DFT results

At the PBE+D3(BJ) level, InGa3Se3S (P3m1) (+1% uniaxial strain along [0001]) shows a harmonic average of the effective mass of holes over crystal directions of 0.257 m₀. At the HSE06 level, ScNbO₄ (P-4m2) (pressure: 6 GPa) shows a calculated band gap of 3.32 eV. As measured, ScNbO4 (monoclinic wolframite-type, P2/c) at ambient pressure has a band gap of 4.8 eV (powder, UV-vis diffuse reflectance). According to PBE, Mn₆AlGaC₂ (Fm-3m) (+0.8% axial strain in the [111] direction) (remark: doubtful) has a DOS within ~0.2 eV of EF of 0.724 states/eV per atom. According to PBE, ZnSn₂GeO₄ (Cm) has an electron effective mass m* of 0.52 m₀. According to r²SCAN, GaAlPSb (I-4m2) has a mass density of 4.227 g/cc, a mean nearest-neighbour (NN) spacing of 2.472 Å, a cell length a of 8.201 Å and a c-axis lattice parameter of 11.65 Å. At the PBEsol level, YNbO₄ (P2/c) (biaxial ε∥ = -1.5%, (010) plane) shows a calculated band gap of 3.36 eV. As measured, unstrained YNbO4 (C2/c) has a band gap of 4.1 eV (powder, absorption edge and luminescence excitation). According to r²SCAN+D3(BJ), Hg₂TeO₃ (Pma2) has a harmonic average of the effective mass of holes over crystal directions of 0.795 m₀. According to RPBE, TiN (Fm-3m) (lattice parameters set to ZrN values) has a bulk modulus of 80 GPa. Measurements on unstrained TiN (rock-salt, Fm-3m) find a bulk modulus of 318 GPa. At the EAM (force field) level, PtNi₂Cu₄ (R3m) (-1% axial strain in the [0001] direction) shows a strain energy of 0.818 meV per atom and a uniaxial stress (tension positive) of -2.217 GPa. At the PBE level, LaGdO₂S (P3m1) (+3% axial strain in the [11-20] direction) shows a highest spin moment of any atom of 6.773 μ_B, a strain energy of 5.982 meV per atom and a uniaxial stress (tension positive) of 3.529 GPa. According to PBEsol, NaTi₂CP (P4mm) has a mean atomic volume of 18.7 A^3/atom. At the GLLB-SC level, Hf₂ZrSnS₈ (P-42m) (pressure: 5 GPa) (remark: doubtful) shows a harmonic average of the effective mass of holes over crystal directions of 0.782 m₀. At the PBEsol level, InAl₃N₄ (Pm) shows a mean atomic volume of 11.6 A^3/atom. At the PET-MAD-S 1.6+D3(BJ) (machine-learned potential) level, AlBNSb (P-6m2) (remark: without LO-TO splitting) shows a maximum zone-center phonon frequency (no LO-TO splitting) of 949 1/cm. At the PBE level, Li₃As (P6₃/mmc) shows a Hill-averaged shear modulus GH of 30.17 GPa, a Hill-averaged Young's modulus of 70.41 GPa, a C11 of 87.92 GPa, a C12 of 18.91 GPa and a C13 of 3.15 GPa. At the PBEsol level, Ge3Si7 (I-4m2) shows a harmonic average of the effective mass of holes over crystal directions of 0.185 m₀. According to PBEsol, La₂BiSb₃ (Aem2) (biaxially strained by -3% in the (001) plane, cell otherwise fixed) (remark: doubtful) has a DOS within ~0.4 eV of EF of 0.421 states/eV per atom and a strain energy of 24.23 meV per atom. According to PBEsol, CdZnS₂ (Pm) (biaxial ε∥ = +1.5%, (001) plane) has a mean atomic volume of 22.3 A^3/atom. At the PBEsol level, YGaAl₂N₄ (Pmm2) (lattice parameters set to YScAl₂N₄ values) shows a mean nearest-neighbour (NN) spacing of 2.080 Å and an average of the 6 shortest interatomic distances from the Ga site of 2.251 Å. According to WC, GeTiO4 (Cmmm) (on the lattice of GeSiO4) has a calculated band gap of 1.54 eV. At the PBEsol level, LiCaSb (P4/nmm) (biaxial ε∥ = +2%, (001) plane) shows a mean atomic volume of 24.8 A^3/atom. At the LDA level, Cu₂InScO₄ (P-3m1) shows a mean atomic volume of 12.7 A^3/atom. At the PBEsol level, GaNi2Cu (Fm-3m) (on the lattice of TiNi2Cu) shows a DOS within ~0.2 eV of EF of 0.603 states/eV per atom, an average electron speed at the Fermi level of 4.765 10⁵ m/s and a highest spin moment of any atom of 0.000 μ_B. According to r²SCAN, Si₃Ge₃N₈ (Pm) has a harmonic average of the effective mass of holes over crystal directions of 1.287 m₀. According to r²SCAN, SrAl₂Si₂ (P-3m1) has a cell length a of 4.187 Å, a c-axis lattice parameter of 7.444 Å, a mass density of 2.905 g/cc, a mean nearest-neighbour (NN) spacing of 2.657 Å, a distance from silicon to the closest atom in its first coordination shell of 2.525 Å and a first-shell Si bond distance (max.) of 2.577 Å. In experiments on it, a = 4.19, c = 7.429 Å (trigonal CaAl2Si2-type, powder XRD). At the PBEsol level, MnFeCo₄Ni₂ (P3m1) (biaxial ε∥ = -2%, (0001) plane) shows a net magnetic moment μ of 1.03 μB/atom. At the PBEsol level, Ti₃Nb₃C₄Si₂ (P3m1) shows a mass density of 5.949 g/cc, a mean nearest-neighbour (NN) spacing of 2.229 Å, a cell length a of 3.094 Å, a c-axis lattice parameter of 17.73 Å and an average Nb-site bond length (first coordination sphere) of 2.190 Å. According to PET-OMat-S (machine-learned potential), HfC (P3m1) has a formation energy per atom of -0.01 eV per atom. In the lab, HfC (cubic, Fm-3m) shows a formation enthalpy of -225.9 kJ/mol (298 K). At the PBE level, MgCu₂Se₂ (P-4m2) shows a formation energy per atom of -0.47 eV per atom. According to PBEsol, NbZrSi₂O₈ (I-4m2) (+1.2% axial strain in the [001] direction) has a mean transverse normal strain of -0.393 %. At the r²SCAN level, cubic perovskite YAlO3 (Pm-3m) shows a longitudinal sound speed in the polycrystalline material of 8.854 km s⁻¹, a polycrystalline transverse sound velocity of 5.321 km s⁻¹ and a Debye temperature from elastic constants of 813.9 K. As measured, YAlO3 (perovskite structure, Pnma) has a longitudinal speed of sound of 8.12 km/s (polycrystal) and a transverse speed of sound of 4.57 km/s (polycrystal). At the PBEsol level, NbPS (Immm) (+0.5% uniaxial strain along [100]) shows a mean atomic volume of 15.8 A^3/atom. In experiments on unstrained NbPS (Immm), the volume is 16.08 Å³/atom (diffraction).